| formula | symmetry | case | functional | remark | result | experimental value |
|---|---|---|---|---|---|---|
| rutile chromium dioxide | - | - | GGA-PBEsol | - | ρ_calc 4.998 g cm⁻³; avg. NN distance r_NN 1.884 Å; a 4.394 Å; cell length c 2.890 Å; average of the 6 shortest interatomic distances from the Cr site 1.890 Å | density 4.9 g/cm³, a = 4.41, c = 2.91 Å (tetragonal) |
| rhombohedral NaCrSe2 | R-3m, No. 166 | - | WC | - | net spin moment 0.75 μB per atom | saturation moment per atom 0.75 μB (single crystal, in a saturating field, 2 K, SQUID magnetometry) |
| cubic CoNi3Al4 | Im-3m, No. 229 | (001) biaxial strain, ε = -1% | GGA-PBEsol | - | net spin moment 0.09 μB per atom | - |
| B2 CoFe | Pm-3m, No. 221 | - | MACE-MPA-0 (machine-learned potential) | - | total energy with respect to the P21/m structure -53.94 meV/atom | - |
| trigonal RuCo8Ni | P3m1, No. 156 | - | GGA-PBEsol | - | average volume per atom 10.7 Å3/atom | - |
| tetragonal Hf3Ge2 | P4/mbm, No. 127 | - | r²SCAN | - | mean density of states in a window of roughly ±0.2 eV centred on E_F 0.597 states/eV per atom | - |
| orthorhombic aluminum antimonide | Pmmn, No. 59 | (100) biaxial strain, ε = +0.8% | r²SCAN | doubtful; without LO-TO splitting | highest Γ-point phonon frequency 192 1/cm | unstrained AlSb (F-43m): highest zone-centre phonon 319 cm⁻¹ (infrared reststrahlen reflectivity) |
| tetragonal TiRuO4 | P-421m, No. 113 | uniaxially strained by -0.5% along [001] | SevenNet-0 (machine-learned potential) | without LO-TO splitting | highest Γ-point phonon frequency 702 1/cm | - |
| trigonal Al3PAs2 | P3m1, No. 156 | lattice fixed to that of Ga3PAs2 | PET-OMAD-S (machine-learned potential) | - | Voigt–Reuss–Hill shear modulus 37.53 GPa; Hill-averaged Young's modulus 96.69 GPa; single-crystal elastic constant C11 134.6 GPa; single-crystal elastic constant C12 51.77 GPa; single-crystal elastic constant C13 42.45 GPa; single-crystal elastic constant C33 142.3 GPa | - |
| rhombohedral Mn2CoNiSb2 | R3m, No. 160 | (11-20) biaxial strain, ε = +1.6% | GGA-PBE | - | ε_⊥ (normal to the (11-20) plane) -1.363 % | - |
| trigonal La2YAl3O9 | P-3m1, No. 164 | - | GGA-PBE | - | direction-averaged hole mass m_h (harmonic mean) 0.863 mₑ; Voigt–Reuss–Hill shear modulus 118.0 GPa; Hill-averaged Young's modulus 294.2 GPa; single-crystal elastic constant C11 379.1 GPa; single-crystal elastic constant C12 109.8 GPa | - |
| monoclinic TiMoGeSi3 | C2, No. 5 | (001) biaxial strain, ε = -0.75% | RPBE | - | mean density of states in a window of roughly ±0.2 eV centred on E_F 0.426 states/eV per atom; E_strained − E_unstrained 1.367 meV/atom; average in-plane stress (σ_xx + σ_yy)/2 (tensile > 0) -2.058 GPa | - |
| α-MnAs | P63/mmc | - | GGA-PBE | - | net spin moment 1.45 μB per atom | saturation moment per atom 1.65 μB (0 K, absolute saturation) |
| Pb2SnTiO6 | I4/m | -2% biaxial strain in the (100) plane | GGA-PBE | - | calculated minimum direct energy gap 2.343 eV | - |
| NaLaVO4 | I4mm | no spin | GGA-PBE | - | average volume per atom 12.7 Å3/atom | - |
| monoclinic SnPbO2 | Cm, No. 8 | - | rev-vdW-DF2 | - | ρ_calc 7.982 g cm⁻³; avg. NN distance r_NN 2.201 Å; a 5.098 Å; b-axis lattice constant 4.803 Å; cell length c 12.17 Å; ∠(a, c) of the conventional cell 92.02 degrees | - |